1. CoFe3Sc2 (R-3m): Meep, on r2SCAN 365 nm extinction ratio as a wire-grid polarizer 29.5 dB, WGP transmission T (λ = 365 nm) 67 %
2. chalcopyrite InLiSe2 (I-42d): r²SCAN r2SCAN-BTE κl ∥ a at room temperature 6.29 W m⁻¹ K⁻¹, lattice thermal conductivity along the b axis at room temperature (BTE, r2SCAN) 6.29 W m⁻¹ K⁻¹, κL,c(300 K) from DFT (r2SCAN) + phonon BTE 8.52 W m⁻¹ K⁻¹, thermal-conductivity-weighted median phonon mean free path at room temperature from r2SCAN BTE calculations 108.1 nm, direction-averaged phonon thermal conductivity of the isotopically pure crystal at room temperature from the Boltzmann transport equation with r2SCAN 7.20 W m⁻¹ K⁻¹, proportion of heat-carrying phonon scattering due to four-phonon interactions in an r2SCAN BTE calculation at room temperature 17.5 %; vs measured: InLiSe2 (Pna21): thermal conductivity 4.9 W/(m K) (295 K)
3. BeLiP (P4/nmm): HSE06 magnetic moment 0.0 Bohr magnetons per atom
4. SrPtSi (P213): r²SCAN current spin polarization (I_maj − I_min)/(I_maj + I_min) 0.00 %, minimum plasma energy ħω_p over all directions 2.78 eV, largest principal plasma frequency 2.78 eV, ρλ product 40.0 10⁻¹⁶ Ω m², minimum ρλ over the transport axes 40.0 10⁻¹⁶ Ω m², resistivity times electron mean free path along the axis where the product is largest 40.0 10⁻¹⁶ Ω m²
5. PdSnF6 (R-3), (01-12) surface: r²SCAN valence band maximum below the vacuum level 8.7 eV
6. InCdSbTe (R3m): HSE06+D3 theoretical lowest direct bandgap 1.00 eV, theoretical band gap with SOC 0.74 eV, mass per unit volume 5.91 g/cm³, energy relative to the most stable decomposition products 21 meV/atom
7. AgAlTe2 (I-42d): DD-RSH-CAM with spin-orbit coupling theoretical bandgap 2.3 eV; vs measured: band gap 2.27 eV (chalcopyrite, 300 K)
8. Sn2Rb2O3 (I213): r2SCAN+rVV10 theoretical bandgap 1.6 eV
9. Ni3SrGe2(10-12) slab (P63/mmc), no spin: r²SCAN surface energy 1.3 J/m^2
10. Sn4Sr(130) slab (Cmcm): r²SCAN surface energy 0.5 J/m^2
11. perovskite TiLaO3(100) slab (Pnma): r2SCAN+rVV10 surface energy 1.4 J/m^2
12. SiSe2 (P-3m1): HSE06+D3 formation energy -0.4 eV per atom; vs measured: SiSe2 (phase not stated): formation enthalpy -177.6 kJ/mol (single crystal, 298.15 K, fluorine combustion calorimetry)